First-principles data

When ZnO2 [Pa-3] (-3% biaxial strain in the (001) plane) is calculated with r²SCAN (remark: without LO-TO splitting), the highest-frequency Γ mode without LO–TO splitting is 901 cm^-1.

We ran MACE-MPA-0 (machine-learned potential) on ZrFe4Au intermetallic [F-43m] ((001) biaxial strain, ε = -0.5%) and found that its volume is 14.1 Å3/atom.

We ran PBEsol on ordered Mg0.25Cd0.75S [P3m1] (+3% axial strain along [0001] at fixed cross-section) (remark: without LO-TO splitting) and found that its highest-frequency Γ mode without LO–TO splitting is 340 cm^-1.

We ran PBEsol on the vanadium manganese tin carbide VMn3Sn2C2 [P3m1] (remark: without LO-TO splitting) and found that its highest-frequency Γ mode without LO–TO splitting is 658 cm^-1.

We ran optB86b-vdW on the titanium tantalum zirconium nitride TiTa3Zr2N6 [R32] and found that its electronic density of states near the Fermi level (within about 0.4 eV) is 0.396 states/eV per atom.

When the barium strontium osmium hydride BaSrOsH6 [F-43m] is calculated with r²SCAN+D3(BJ)-ATM, the theoretical energy gap is 2.50 eV.

When TaMoPt2 [Cmmm] is calculated with HSE06, the theoretical energy gap is 0.00 eV.

We ran PBEsol on Cd4Mg2STe5 [P3m1] and found that its bulk modulus K is 41 GPa.

In the lab, Ga2O3 (C2/m) shows a band gap of 4.8 eV (approximate). When Rh2O3(II)-type gallium oxide is calculated with DSH, the theoretical energy gap is 5.49 eV.

We ran LDA on Al3AsSb2 [I-4m2] (-3.6% biaxial strain in the (001) plane) and found that its theoretical minimum direct energy gap is 0.800 eV.

When Cd4SeTe3 [Cmmm] is calculated with r²SCAN, the enthalpy of formation is -0.44 eV/atom.

We ran PBEsol0 on nickel carbodiimide [R-3m] and found that its magnetic moment is 0.00 μ_B/atom.

We ran PBEsol on LiScSTe [P3m1] (lattice parameters set to LiLuSTe values) (remark: without LO-TO splitting) and found that its highest-frequency Γ mode without LO–TO splitting is 350 cm^-1.

When MgY2ScN [P4/mmm] is calculated with r²SCAN, the cell length a is 4.953 angstrom, the c is 4.399 angstrom, the density is 4.016 g/cm³ and the mean distance to the closest neighbouring atom is 2.533 angstrom.

When the indium gallium aluminum antimonide InGa2Al3Sb6 [Pmm2] is calculated with r²SCAN, the enthalpy of formation is -0.24 eV/atom.

When the strontium platinum oxide SrPtO3 [Cmcm] is calculated with optB88-vdW, the enthalpy of formation is -1.87 eV/atom.

We ran HISS on AgInSn intermetallic [P63mc] and found that its theoretical energy gap is 0.00 eV.

When C2BrNO [P-1] (under 4.5 GPa pressure) is calculated with HSE06+BSE, the lowest direct exciton binding energy is 2.255 eV and the optical gap (lowest bright exciton) is 2.856 eV.

In the lab, ZnS (16-layer polytype, P63mc) shows a volume of 19.78 Å³/atom (diffraction). When B1 zinc sulfide is calculated with HISS, the volume is 16.2 Å3/atom.

When Cu2InAlSe2S2 [P1] is calculated with r²SCAN+D3(BJ)-ATM, the volume is 21.1 Å3/atom.

We ran GAM on Li3VSe2Te2 [Cmm2] and found that its volume is 34.2 Å3/atom.

When Ba2Ca2BiTe2Br [I4/mmm] is calculated with HSE06 (remark: doubtful: the cell and its end members may not have kept one structure), the alloy formation enthalpy from the I4/mmm parent compounds Ba4BiTe2Br and Ca4BiTe2Br is 61.52 meV/atom.

We ran r²SCAN on In3Ga5As8 [P3m1] (remark: without LO-TO splitting) and found that its highest-frequency Γ mode without LO–TO splitting is 275 cm^-1.

When Ca4N2ClI [P-6m2] (-2% strain applied along the [11-20] axis) is calculated with r²SCAN, the energy relative to the unstrained structure is 3.118 meV/atom and the tension-positive uniaxial stress is -2.433 GPa.